Simulation summary

Formula, Symmetry, Case, Theory, Remark, Volume [Å³/atom], measured
C8H5ClN4, "P-1, #2", -, CHGNet 0.3.0+D3(BJ) (machine-learned potential), doubtful: it relaxed to a cell whose proportions differ from the given one's by over 8%, 11.1, "volume 11.48 Å³/atom (187 K, diffraction)"
LaAu4In2, I4/mmm, -, PBEsol, -, 20.6, -
Y2TiMoCSi2, "P1, #1", -, PBEsol, -, 17.4, -
Co2Ga2Ge, P-3m1, -1% biaxial strain in the (0001) plane, N12, -, 13.0, -